When monoclinic Bi3SbS6 (10-2) (space group P2_1/m, No. 11) is calculated with r2SCAN+rVV10, the surface energy is 0.30 J/m². When orthorhombic LaNi2As2 (space group Imm2, No. 44) is calculated with r2SCAN, the magnetic moment is 0.00 Bohr magnetons per atom. When trigonal V4C3S2 (space group P-3m1, No. 164) (compare: mixture) is calculated with LDA, the LDA equilibrium volume is 10.95 Å^3/atom and the energy of formation ΔEf (DFT-LDA) is -0.715 eV/atom. When cubic HfMnNi4 (space group F-43m, No. 216) is calculated with r2SCAN, the magnetic moment is 0.82 Bohr magnetons per atom. We ran evGW0 from r2SCAN on alpha-AlF3 (space group R-3c) and found that its smallest direct gap from eigenvalue self-consistent GW0 is 14.30 eV. As measured, it has a band gap of 11.0 eV (approximate value). When NiV2O6 (space group P-1) is calculated with r2SCAN, the shear elastic modulus is 64 GPa and the Young's modulus of elasticity is 162 GPa. We ran r2SCAN+rVV10 on rhombohedral Ba4As2Br (space group R-3m, No. 166) and found that its shear elastic modulus is 6 GPa and its Young's modulus of elasticity is 16 GPa. We ran r2SCAN+rVV10 on tetragonal LiRh8CuIn10 (210) (space group P4/m, No. 83) and found that its surface energy is 1.31 J/m². When rhombohedral mercury titanate (HgTiO3) (space group R-3, No. 148) is calculated with HSE06, the theoretical minimum direct band gap is 3.05 eV and the theoretical band gap including spin-orbit coupling is 2.96 eV. When tetragonal Ir2TaO6 (space group P4_2/mnm, No. 136) is calculated with r2SCAN, the volume per atom is 11.1 Å^3/atom. We ran r2SCAN on tetragonal Ba6Mg19Al4 (space group I4/mmm, No. 139) (remark: the magnetic order is undecided) and found that its maximum local moment m_max is 0.04 μ_B, its magnetization is 0.01 T and its absolute DOS spin polarization at EF is 1 %. We ran r2SCAN on trigonal Sc6Ta3C8Br (space group P-31m, No. 162) and found that its mass density is 7.19 g/cm³, its energy relative to the most stable decomposition products is 146 meV/atom, its cohesive energy (E_coh) is 6.89 eV/atom and its Fermi-level density of states is 0.12 per eV per atom. When cubic ThV53 (space group Pm-3m, No. 221) is calculated with PBEsol, the theoretical E_gap is 0.00 eV. We ran HSE06 on tetragonal lanthanum oxybromide (LaOBr) (space group P4/nmm, No. 129) and found that its theoretical minimum direct band gap is 5.30 eV. Experiment gives it an optical gap of 5.35 eV (powder, diffuse reflectance edge). We ran HSE06 on GeSi7 (space group R-3m) and found that its heat of formation is 0.01 eV/atom. When hexagonal V5B12 (space group P6/mmm, No. 191) is calculated with r2SCAN, the volume per atom is 7.7 Å^3/atom. We ran r2SCAN+rVV10 on rhombohedral BaAc2O4 (01-15) (space group R-3m, No. 166) and found that its ionisation energy is 4.17 eV. We ran r2SCAN+U+rVV10 on monoclinic Tl2Ti5O11 (space group P2_1/m, No. 11) and found that its bulk modulus B is 41 GPa. When tetragonal Ag15PbZnGa8Al7Se32 (space group P-4, No. 81) is calculated with HSEsol, the theoretical E_gap is 0.83 eV. We ran r2SCAN on hexagonal CrZr2VN4 (11-28) (space group P6_3/mmc, No. 194) and found that its work function φ is 3.37 eV. When monoclinic KSrSiTe3 (100) (space group P2_1/c, No. 14) is calculated with r2SCAN, the surface energy is 0.12 J/m². When monoclinic CuGa2O3(OH) (space group P2_1/m, No. 11) is calculated with the RPA on parting layers (on PBEsol's orbitals, with r2SCAN+D4's spacing and relaxation), the E_exf (RPA) is 73.2 meV/Å^2. We ran r2SCAN on orthorhombic titanium dioxide (TiO2) (space group Cmcm, No. 63) and found that its energy relative to the most stable decomposition products is 8 meV/atom. When tetragonal W2Fe2GaSb (space group I-42d, No. 122) is calculated with r2SCAN+rVV10, the bulk modulus B is 220 GPa.